Simulation summary

- tetragonal Ga₃SrSi in I4mm, #107: HISS volume 20.6 Å³ per atom
- hexagonal ZnS (zinc monosulfide) in P6₃mc, #186, -0.5% uniaxial strain parallel to [11̄00]: r²SCAN volume 19.5 Å³ per atom; vs experiment: unstrained ZnS (16-layer polytype, P63mc): volume 19.78 Å³/atom (diffraction)
- tetragonal SnTiTe₄ in I4̄, #82: r²SCAN volume 37.7 Å³ per atom
- Hf4AlN2Te in P-6m2: AM05 volume 15.9 Å³ per atom